Compound & Space group & System & Method & Remark & Theoretical smallest direct gap [eV] & observed \\
\hline
AsN & Cmc2$_{1}$ & freestanding sheet, 3 layers & HSE06@PBE & - & 2.619 & - \\
Sr$_{2}$FeH$_{6}$(111) slab & Fm$\bar{3}$m & 17.2 Å film & DFT-HSE06 & doubtful & 2.775 & - \\
BiSbS$_{3}$ & C2/m & freestanding sheet, 1 layer & PBE+D3(BJ) & - & 1.403 & - \\
MgSnN$_{2}$(11$\bar{2}$0) slab & R3m & 10.1 Å film & DFT-PBE & - & 0.215 & bulk MgSnN2 (alloy, Fm-3m): band gap = 2.3 eV \\
monoclinic NaOH(010) slab & P2$_{1}$/m & 10.1 Å film & PBE+D3(BJ) & - & 2.765 & - \\
BiSbSeTe2 & P21/m & - & HSEsol & - & 0.446 & - \\
K$_{2}$MgCl$_{4}$(100) slab & I4/mmm & 12.3 Å film & HSE06@PBE & - & 6.090 & - \\
Hg$_{2}$Mg$_{3}$S$_{4}$Se & R3m & - & DFT-HSE06 & - & 1.117 & - \\
β-SbO$_{2}$ & - & - & DFT-PBEsol & - & 2.354 & SbO2 (Pna21): band gap = 3.26 eV (powder, UV-vis absorption at room temperature) \\
hexagonal La$_{2}$O$_{3}$(0001) slab & - & 6.0 Å film & HSE06@PBE & - & 5.519 & La2O3 (C-form, Ia-3): optical gap = 5.6 eV (film, onset of strong absorption, UV absorption edge) \\
Cd$_{2}$ZnTe$_{3}$(010) slab & Imm2 & 20.2 Å film & RPBE & - & 1.142 & - \\
orthorhombic MgSiN2 & Pna21 & (010) surface, 16.2 Å film & HSE06@PBE & - & 4.511 & MgSiN2 (Pna21): smallest direct gap = 6.35 eV (film, optical transmittance) \\
ZnSe & - & - & DFT (LDA) & - & 1.087 & band gap = 2.67 eV (zincblende) \\
PbSbAsO$_{6}$(11$\bar{2}$0) slab & P312 & 5.2 Å film & HSE06@PBE & - & 4.442 & - \\
Cd$_{2}$Zn$_{3}$S$_{3}$Se$_{2}$(11$\bar{2}$0) slab & R3m & 4.0 Å film & DFT-PBEsol & - & 2.467 & - \\
tetragonal WO$_{3}$(100) slab & P4/ncc & 10.5 Å film & DFT-PBE & - & 1.403 & bulk WO3 (P21/c): smallest direct gap = 3.5 eV (direct optical gap, photoelectrochemical) \\
ordered Mg$_{0.5}$Cd$_{0.5}$Se(11$\bar{2}$0) slab & R$\bar{3}$m & 7.9 Å film & HSE06@PBE & - & 1.391 & - \\
NaAgO(110) slab & F$\bar{4}$3m & 8.1 Å film & DFT-PBE & doubtful: the gap is so narrow that the bands may be crossed or inverted & 0.112 & - \\
ZnInAlO4 & R3m & - & HSE03 & - & 3.227 & - \\
CdZnSe2 & P3m1 & (11-20) surface, 8.1 Å film & r²SCAN+D4 & - & 2.347 & bulk CdZnSe2 (alloy, F-43m): band gap = 2.1 eV (experimental value quoted from Adachi's 2009 compilation) \\
CdTeMoO6 & P-421m & - & HSE06@PBE & - & 4.650 & band gap = 3.59 eV (tetragonal) \\
Sb$_{4}$SSe$_{3}$Te$_{2}$ & Cm & - & HSE06@PBE & - & 0.695 & - \\
hexagonal diamond Si(11$\bar{2}$0) slab & - & 7.7 Å film, hydrogen-capped & HSE06@PBE & - & 2.628 & bulk Si (Fd-3m): smallest direct gap = 3.5 eV (298 K, at zone centre) \\
PbMgSSe(11$\bar{2}$0) slab & R3m & 4.0 Å film & HSE06@PBE & - & 3.519 & - \\
marcasite-type OsP$_{2}$(010) slab & - & 5.9 Å film & DFT-HSE06 & - & 1.164 & - \\
ordered ZnS$_{0.5}$Se$_{0.5}$(11$\bar{2}$0) slab & P3m1 & 4.0 Å film & HSE06+D3(BJ)-ATM & - & 3.796 & - \\
LaZnSbO(100) slab & P4/nmm & 8.4 Å film & HSEsol & - & 1.184 & - \\
pyrite-type PdF$_{2}$(001) slab & - & 7.9 Å film & DFT-r2SCAN & doubtful: the cells may differ in a second way, such as a distortion that only some of them made, so their differences needn't come from the stated change & 0.608 & - \\
SnPt$_{2}$S$_{6}$ & P$\bar{3}$1m & freestanding sheet, 1 layer & optB88-vdW & - & 1.940 & - \\
Sb$_{2}$Ge$_{3}$O$_{9}$ & P6$_{3}$/m & - & HSE06@PBE & - & 4.743 & - \\
InAlAsSb(11$\bar{2}$0) slab & P3m1 & 6.5 Å film & DFT-HSE06 & - & 1.629 & - \\
AlN(10$\bar{1}$0) slab & - & 13.6 Å film & DFT-r2SCAN & - & 3.345 & bulk AlN (wurtzite, P63mc): band gap = 6.1 eV (single crystal, 1.7 K, optical reflectance plus estimated exciton binding energy) \\